Simulation summary

When In2Cd3Rh6Mn (space group Cmmm) is calculated with PET-OMat-S (machine-learned potential), the GH is 54.82 GPa, the Hill Young's modulus EH is 145.2 GPa, the largest normal-mode wavenumber at the simulation cell's Brillouin-zone center is 210.7 cm⁻¹, the E_mix (ref. MnRh6In5 and MnRh6Cd5, both Cmmm) is -5.551 meV per atom, the isotropic Poisson ratio (VRH) is 0.324 and the vL (polycrystal) is 4.490 km s⁻¹.
When the (010) surface of LiSbS (space group P21/m) (19.6 Å film) is calculated with N12, the WF is 3.9 eV.
We ran optB88-vdW on the Se_Te^{0} defect (site 1 of 4) in Zr2Hf3Se6Te4 (space group P3m1) (45-atom cell, from the pure elements) and found that its energy of formation is -0.9 eV.
We ran DFT-PBEsol on the (11-20) surface of NiPtBa2 (space group R3m) (6.5 Å film) and found that its magnetic moment per atom is 0.1 μB per atom.
We ran DFT-PBEsol on the Y_Sm defect in SmKS2 (space group R-3m) (1 in 7) and found that its DOS within ~0.4 eV of EF is 1.455 states/eV per atom, its spin polarization near the Fermi level is 99.77 %, its net spin magnetization integrated over the cell is 30 μB and its largest local spin magnetic moment μ_spin is 5.219 μB.
When SnGe5Si2 (space group I-4) is calculated with DFT-PBEsol, the formation energy per atom is 0.0 eV atom⁻¹.
When Sn substituting for P (site 3 of 3) in In7NP6 (space group Cm) (1 in 12) is calculated with r2SCAN+D3(BJ)-ATM, the energy of substitution is 1.9 eV.
We ran OFR2 on NiCu2Pt6WMo2 (space group Amm2) (remark: doubtful: it includes the strain energy of another functional's geometry) and found that its formation energy per atom is -0.3 eV atom⁻¹.
When a neutral Ga vacancy (site 5 of 6) in InGa6P2As5 (space group Imm2) (28-atom cell) is calculated with r2SCAN+D3(BJ)-ATM, the calculated largest Eg near the Fermi energy is 0.876 eV and the calculated occupied-unoccupied gap is 0.000 eV.
We ran DFT-PBEsol on the Sn_Se^{0} defect (site 2 of 5) in Sn3Pb3SSe5 (space group P3m1) (36-atom cell, from the pure elements) and found that its energy of formation is 2.2 eV.
We ran DFT-HSE06 on the Au_Hf defect in 1T-HfS2 (space group P-3m1) (1 in 9) and found that its calculated largest Eg near the Fermi energy is 0.961 eV, its calculated occupied-unoccupied gap is 0.961 eV, its net spin magnetization integrated over the cell is 1 μB and its largest local spin magnetic moment μ_spin is 0.205 μB. Measurements on HfS2 (P-3m1) find a band gap of 2.06 eV (an indirect gap, at 20 K, by optical transmittance and thermoreflectance, on a single crystal).
We ran TM on the (101) surface of Al8Ag (space group I4/mmm) (10.9 Å film) and found that its WF is 4.3 eV.
When Nb2Zr4C3N3 (space group C2/m) is calculated with r2SCAN+SOC, the DOS within ~0.4 eV of EF is 0.248 states/eV per atom.
When ZnMg5O6 (space group Pmmm) is calculated with DFT-HSE06, the calculated largest Eg near the Fermi energy is 5.237 eV and the calculated occupied-unoccupied gap is 5.237 eV.
When the Re_Sr defect (17-fold site) in monoclinic Sr2SiO4 (1 in 16) is calculated with DFT-HSE06 (remark: doubtful: two programs disagree under PBEsol), the largest local spin magnetic moment μ_spin is 1.804 μB.
When the (110) surface of GaIrTiMg (space group F-43m) (10.9 Å film) is calculated with r2SCAN+D3(BJ)+SOC, the calculated band gap Eg is 0.0 eV.